Computed values

GaAlPAs (R3m) by DFT (PBEsol) => lattice constant a 3.934 Å, lattice constant c 19.27 Å, density 3.909 g/cm³, mean distance to the nearest neighbour 2.385 Å, shortest distance from Ga to its first shell of neighbours 2.362 Å, longest distance from Ga to its first shell of neighbours 2.428 Å
B33 ZrNi, biaxially strained by -0.8% in the (001) plane by DFT (PBEsol) => volume 16.1 Å³ per atom; vs measured: unstrained ZrNi (Cmcm): volume = 16.65 Å³/atom (diffraction)
TiTa2IrCo8 (Cm), biaxially strained by -2% in the (001) plane by DFT (PBE) => computed band gap 0.00 eV
TaCrN2 (P-6) by DFT (PBE) => density of states within about 0.4 eV of the Fermi level 0.432 states/eV per atom, spin polarisation near the Fermi level 58.47 %
GeHfO4 (Cmmm) by vdW-DF-cx => computed band gap 1.45 eV
Sr2BiNiO5 (Ima2) by r2SCAN meta-GGA => largest spin moment on one atom 1.630 μB
VNi3Te8, freestanding sheet, +0.75% in-plane biaxial strain by SevenNet-0 (machine-learned potential) => energy relative to the unstrained cell 0.290 meV/atom, mean in-plane stress, positive in tension 0.161 N/m
IrPdSi2 (Pmc2_1) by MACE-MPA-0 (machine-learned potential) => bulk modulus 170 GPa
vacancy-ordered double perovskite rubidium hexachlorotellurate(IV) (Fm-3m) by RPBE => volume 37.3 Å³ per atom; vs measured: volume = 29.77 Å³/atom (diffraction)
ZnCdSn2O6 (R3) by DFT (PBEsol) => formation energy -1.53 eV per atom
GaB2N2As (P3m1), at 10 GPa by r2SCAN meta-GGA => computed band gap 0.00 eV
TmCr4C (P6/mmm) by DFT (PBE) => volume 12.9 Å³ per atom
In4PAsSb2 (R3m) by DFT (PBEsol) (remark: without LO-TO splitting) => highest zone-center phonon 294 cm⁻¹
SnWS3Se (P3m1), +1% biaxial strain in the (0001) plane by PBE+D3(BJ) => energy relative to the unstrained cell 2.736 meV/atom, mean in-plane stress, positive in tension 2.264 GPa
Sc3In2N5 (R-3m) by DFT (PBE) => elastic Debye temperature 614.2 K
In3GaBi4 (P-43m) by WC => formation energy 0.06 eV per atom
MgZn2O3 (P2_1/m) by DFT (PBE) => volume 10.0 Å³ per atom
Ti2YScO6 (P3m1) by SevenNet-l3i5 (machine-learned potential) => elastic constant C11 202.1 GPa, elastic constant C12 184.9 GPa, elastic constant C13 98.47 GPa, elastic constant C33 181.1 GPa, elastic constant C44 61.55 GPa
Sn4PbS3Te2 (R3m) by DFT (PBE) => formation energy -0.38 eV per atom
Ba2ZrSnO6 (Fm-3m) by WC => computed band gap 4.04 eV; vs measured: BaZr0.5Sn0.5O3 (alloy, Pm-3m): band gap = 4.2 eV (UV-vis diffuse reflectance at room temperature)
KScSn2O6 (P4/mmm) by SCAN => computed band gap 2.08 eV
Sr2PbSnO6 (I4/m) by SevenNet-0 (machine-learned potential) => lowest optical phonon at the zone centre (negative if imaginary) -108.8 cm⁻¹
Bi2SeTe2, freestanding sheet by HSE06 hybrid DFT (remark: doubtful) => ionization energy 6.23 eV
silver chromium dioxide (AgCrO2) (C2/m), biaxially strained by -1.5% in the (010) plane by DFT (PBEsol) => longest distance from Cr to its first shell of neighbours 1.969 Å, strain normal to the (010) plane 1.208 %